Simulation summary

1. wurtzite gallium phosphide, +3.6% (101̄0) biaxial strain, out-of-plane dimension fixed: HSE06 calculated energy gap 1.9 eV [measured: GaP (P63mc): band gap 2.19 eV (nanostructure, film, 10 K, photoluminescence excitation)]